Simulation summary

Al6PAs3Sb2 in P-4m2; HSE06; calculated band gap: 1.52 eV
Zn₂CsBO₃Cl₂ in R32, No. 155, -1.5% biaxial strain in the (0001) plane; RS-DDH; calculated band gap: 7.64 eV
L12 Ni$_3$Sn; vdW-DF3-opt1; calculated band gap: 0.00 eV [experiment: Ni3Sn (P63/mmc): band gap = 0 eV (a metal, no gap)]
CuPt-ordered InGaAs$_2$ in R3m; HSE06; calculated band gap: 0.45 eV [experiment: Ga0.5In0.5As (alloy, F-43m): band gap = 0.81 eV]
SrPbSb2O4Cl2 in Amm2; HSE06; calculated band gap: 3.73 eV
Sr$_2$Cu$_3$AgTe$_4$ in C222; r2SCAN0; calculated band gap: 2.13 eV
CaMgS$_2$ in P4/mmm; HSE06; calculated band gap: 3.15 eV
Mg2IrAl3 in P63/mmc; HSE06; calculated band gap: 0.00 eV